LDA gives Cu2ZnGeS3Te (Cm) (+4.5% shear strain between [001] and [010]) an E(ε) − E(0) of 4.769 meV per atom and a tangential stress of 1.732 GPa.
PBEsol predicts that GaAlP2 (gallium aluminum phosphide) (P2/m) has a bulk modulus K of 78 GPa.
r2SCAN gives MgHfF6 (magnesium hafnium fluoride) (R-3) (in the MgTiF6 lattice) a calculated Eg^dir of 8.791 eV.
PBEsol predicts that ThTlInF6 (P-6) has a direction-averaged optical dielectric constant of 3.542 and a directionally averaged long-wavelength refractive index of 1.882.
PBEsol predicts that TaCrSrBaO6 (F-43m) (at 6 GPa) (remark: not the ground state; without LO-TO splitting) has a highest optical phonon frequency at Γ of 845 1/cm.
PET-OMat-S (machine-learned potential) predicts that Ni9GaGe2 (nickel gallium germanide) (P-3m1) has a bulk modulus K of 186 GPa.
LDA gives the Nb-Cu-Ag compound NbCu2Ag (P4/mmm) a density of states N(E) averaged over approximately EF ± 0.2 eV of 0.580 states/eV per atom and an average electron speed at the Fermi level of 4.831 10⁵ m/s.
HSE06+D3(BJ) gives PtZrS3Te (P3m1) (-0.5% (0001) biaxial strain) a calculated E_gap of 0.28 eV.
r2SCAN predicts that stannite ZnCu2SiTe4 (-0.75% [110] uniaxial strain) has a lowest optical phonon frequency at Γ (imaginary shown as negative) of 56.90 1/cm.
When CdS (F-43m) is measured, the highest zone-centre phonon is 246 cm⁻¹ (film, 4.1 nm, 100 K, in situ resonant Raman). r2SCAN gives cadmium sulphide (P63mc) (remark: without LO-TO splitting) a highest optical phonon frequency at Γ of 296 1/cm.
PBEsol predicts that Zn4SSeTe2 (I-42m) has an effective mass of electrons of 0.10 m₀.
PBEsol predicts that Rb2PbAs2 (rubidium lead arsenide) (Ibam) has an aggregate shear-wave velocity VS of 1.105 km s⁻¹ and a Debye temperature from elastic wave velocities of 110.7 K.